First-principles data

According to r2SCAN+rVV10, Ca2SnS (R-3m) has an enthalpy of formation of -1.50 eV atom⁻¹. At the r2SCAN level, Zr2Ni2Bi (P4/mbm) shows a wavelength of the dip in reflectivity of 510 nm and a reflectivity at the dip of 53 %. At the r2SCAN level, ScNiRuAl (F-43m) shows an abs. cross section per particle volume (small sphere in water, 400–700 nm) of 16 μm²/μm³ and an abs. cross section per particle volume (small sphere in water, 700–1350 nm) of 6.7 μm²/μm³. According to r2SCAN+rVV10, Tl2AsOF5 (I4mm) has a number of electrons in occupied 4p states per As atom of 1.0, a normalized first moment of the occupied As 4p projected density of states about the VBM of -6.78 eV, a number of electrons in occupied 2p states per O atom of 4.9, a normalized first moment of the occupied O 2p projected density of states about the VBM of -1.74 eV, a number of electrons in occupied 2p states per F atom of 5.5 and a normalized first moment of the occupied F 2p projected density of states about the VBM of -4.54 eV. According to r2SCAN+U, RbKPuF6 (P-31c) has a magnetization M of 0.44 μ_B/atom. According to r2SCAN+rVV10, Y6Sb2As3Te (C2/m) has a mean atomic volume of 26.8 Å^3/atom. At the r2SCAN+rVV10 level, C12H16CoN2O6 (C2/c) shows a nearest-neighbour bond length d(H–O) of 0.99 Å, a nearest-neighbour bond length d(H–C) of 1.08 Å, a nearest-neighbour bond length d(C–O) of 1.25 Å, a nearest-neighbour bond length d(N–C) of 1.34 Å and a nearest-neighbour bond length d(Co–O) of 2.08 Å. According to r2SCAN+U+rVV10, KCuMnCl5 (C2/c) has a magnetization M of 0.50 μ_B/atom. According to r2SCAN, Zr2MnAu (P4/mmm) has a real part of the dielectric function at 633 nm of -4.0 and an imaginary relative permittivity (2nk) at 633 nm of 22. At the r2SCAN+rVV10 level, Rb3Tl3PbCl8 (R-3m) shows an EFG Vzz (Rb) of -2.13 ×10²¹ V/m², a quadrupole asymmetry parameter for rubidium of 0.81, a magnitude of e²qQ/h at the Rb site of 6.86 MHz, a highest NQR transition frequency for Rb of 3.79 MHz, an EFG Vzz (Tl) of 4.06 ×10²¹ V/m² and a quadrupole asymmetry parameter for thallium of 0.39. At the r2SCAN+rVV10 level, ordered Mg0.75Hg0.25Br2 (R-3m) shows an effective mass of holes in the a–b plane of 1.4 m0 and an effective hole mass along the crystallographic c axis of 2.2 m0. According to r2SCAN, Zr2Fe3Ga4 (Fmmm) has a ⟨V_Bader⟩(Zr) of 14.8 Å^3, a ⟨V_Bader⟩(Fe) of 13.8 Å^3 and a ⟨V_Bader⟩(Ga) of 16.6 Å^3. According to r2SCAN, YZnGa (P63/mmc) has an abs. cross section per particle volume (small sphere in water, 400–700 nm) of 20 μm²/μm³ and an abs. cross section per particle volume (small sphere in water, 700–1350 nm) of 6.1 μm²/μm³. According to HSE06, mercury chromite (HgCr2O4) (Fd-3m) has a maximum absolute site-projected moment within Cr spheres of 2.51 μB. Experiment gives HgCr2O4 (Fd-3m) an ordered moment of 1.74 μB (for Cr, assuming a single magnetic phase, at a low temperature, by neutron diffraction, on a polycrystal). At the r2SCAN level, Ca4MgF10 (I4/m) shows a magnitude of e²qQ/h at the Mg site of 0.027 MHz and a highest NQR transition frequency for Mg of 0.008 MHz. According to r2SCAN, V3Pd4 (P6/mmm) has a V-3d N(EF) per eV per V atom of 1.20 and a Pd-4d N(EF) per eV per Pd atom of 0.44. According to r2SCAN, β-TiFeH (Pmma) has a theoretical bandgap of 0.00 eV. According to r2SCAN, Ti3Ni4Si4 (Immm) has an imaginary dielectric function ε2 (interband only) at 3 eV of 14 and an imaginary dielectric function ε2 (interband only) at 5 eV of 9.2. At the r2SCAN level, ScCoGe (Pnma) shows an enthalpy of formation of -0.69 eV atom⁻¹. According to r2SCAN, Ti8V2Ir (C2/m) has a nearest-neighbour bond length d(Ti–Ir) of 2.60 Å and a nearest-neighbour bond length d(Ti–V) of 2.63 Å. At the r2SCAN level, La2Ni2Zn (Immm) shows an imaginary dielectric function ε2 (interband only) at 0.5 eV of 55, an imaginary dielectric function ε2 (interband only) at 0.75 eV of 44, an imaginary dielectric function ε2 (interband only) at 1 eV of 39, an imaginary dielectric function ε2 (interband only) at 1.25 eV of 34, an imaginary dielectric function ε2 (interband only) at 1.5 eV of 28 and an imaginary dielectric function ε2 (interband only) at 2 eV of 23. At the r2SCAN level, Sc4SbTeSe2 (P2/m) shows an average interband ε₂ between 800 and 2500 nm of 15. At the r2SCAN level, Y7Pt3 (P63mc) shows an Y-4d N(EF) per eV per Y atom of 1.26 and a Pt-5d N(EF) per eV per Pt atom of 0.16. According to r2SCAN+U, Na3Cr3MoO8 (C2/m) has an electron m* (∥ b) of 0.88 m0 and an electron mass parallel to the c-axis of 7.2 m0.